Simulation summary

According to r2SCAN+rVV10 shifted to the HSE06 gap, LaCaAsS in R3m, #160 has a computed onset energy in excess of the band gap E$_{g}$ of 0.47 eV, a threshold energy for direct absorption of 10 per micrometer of 1.95 eV, a direct absorption coefficient at 589 nm of 15 per μm and an ideal solar conversion efficiency of a 0.5 micron thick PV cell without phonon-assisted absorption of 19.2 %.
According to r²SCAN, the 119Sn Mössbauer spectrum of Sn$_{4}$CoMn in I422, #97 has a Sn isomer shift δ (vs. CaSnO$_{3}$ or SnO$_{2}$) of 2.18 mm/s, an electric quadrupole splitting at the tin nucleus of 0.87 mm/s, a Sn-site V$_{zz}$ of -10.5 ×10²¹ V/m² and an electric field gradient asymmetry η at the tin nucleus of 0.11.
At the r2SCAN+rVV10 level, ScPSe3S in P-1 shows a single-crystal elastic constant C24 of -3.1 GPa, a single-crystal elastic constant C25 of 0.6 GPa, a single-crystal elastic constant C26 of 0.0 GPa, a single-crystal elastic constant C34 of 2.1 GPa, a single-crystal elastic constant C35 of 1.3 GPa and a single-crystal elastic constant C36 of 2.2 GPa.
At the r²SCAN level, CrFeCoAl in F-43m shows a net magnetization of 0.49 T and a DOS spin polarization at E$_{F}$ of 82 %. Measurements on CrFeCoAl (alloy, Pm-3m) find a saturation moment per atom of 0.5 μB (SQUID magnetometry at 8 K).